First-principles data

## orthorhombic SiS₂, ε_biax = +2.4% in the (001) plane
r2SCAN+D4 results
static relative permittivity: 4.7

## layered LiCoO₂ (R-3m, No. 166)
PBE results
remark: doubtful
static relative permittivity: 17.3

## ordered In₀.₅Al₀.₅N (P3m1, No. 156)
r2SCAN+D3(BJ) results
static relative permittivity: 10.0

## tetragonal PbTiO₃ (P4mm, No. 99), ε_biax = +1% in the (110) plane
PBEsol results
static relative permittivity: 70.7
measured: unstrained PbTiO3 (P4mm): static permittivity = 200 (ceramic, approximate)

## O3-NaRhO2 (R-3m), -1.5% biaxial strain in the (0001) plane
PBEsol results
static relative permittivity: 10.0

## MgCdAl₄O₈ (F-43m, No. 216)
PBEsol results
static relative permittivity: 8.8

## ordered Sn₀.₁₂₅Si₀.₈₇₅C (P3m1, No. 156)
PBE results
static relative permittivity: 11.0

## ordered Sc₀.₈In₀.₂N (R-3m, No. 166)
PBEsol results
static relative permittivity: 49.2

## ordered Ge₀.₅Si₀.₅O₂ (Cmmm, No. 65), under uniaxial strain of +2% in the [010] direction
PBEsol results
static relative permittivity: 13.8

## KAgGeF6 (F-43m), on the lattice of KAgSiF6
PBE results
static relative permittivity: 6.3

## layered hexagonal ScN
PBEsol results
remark: doubtful
static relative permittivity: 34.5
measured: ScN (Fm-3m): static permittivity = 29.5 (film, spectroscopic ellipsometry)

## strontiofluorite (SrF₂)
PBEsol results
static relative permittivity: 7.1
measured: static permittivity = 6.5 (300 K, at 500 Hz-100 GHz)

## ordered Sn₀.₂₅Ge₀.₇₅O₂ (P2, No. 3), under uniaxial strain of +2% in the [001] direction
PBEsol results
static relative permittivity: 14.9

## MgS (P6₃mc, No. 186)
PBE results
static relative permittivity: 6.7
measured: MgS (rock salt, Fm-3m): static permittivity = 11

## Mg₂SbCl (R3m, No. 160)
PBEsol results
remark: doubtful
static relative permittivity: 55.7

## wurtzite LiF (P6₃mc, No. 186)
PBE results
static relative permittivity: 4.5
measured: LiF (Fm-3m): static permittivity = 9.1 (single crystal, 298 K, 1 kHz to 10 GHz)

## half-Heusler HfPtSn, in the unit cell of TiPtSn
PBE results
static relative permittivity: 18.8

## zincblende BP (F-43m, No. 216), under uniaxial strain of -0.5% in the [111] direction
PBEsol results
static relative permittivity: 9.4
measured: unstrained BP (F-43m): static permittivity = 11

## ScTlS₂ (P6₃/mmc, No. 194), ε_biax = -2% in the (10-10) plane
PBEsol results
remark: doubtful
static relative permittivity: 25.1

## ZnSiN₂ (R3m, No. 160), at 9 GPa
PBE+D3(BJ) results
remark: doubtful
static relative permittivity: 10.0

## tetragonal perovskite BaTiO₃, under uniaxial strain of -2.4% in the [110] direction
PBEsol results
static relative permittivity: 194.6
measured: unstrained BaTiO3 (P4mm): static permittivity = 1700 (poled ceramic)

## LiAgF2 (R-3m)
r²SCAN results
static relative permittivity: 8.1

## AlAs, at 3 GPa
PBEsol results
static relative permittivity: 11.2
measured: AlAs (zincblende, F-43m) at ambient pressure: static permittivity = 10.06

## hexagonal GaP, ε_biax = -1.5% in the (0001) plane
r²SCAN results
static relative permittivity: 10.9
measured: unstrained GaP (cubic, F-43m): static permittivity = 11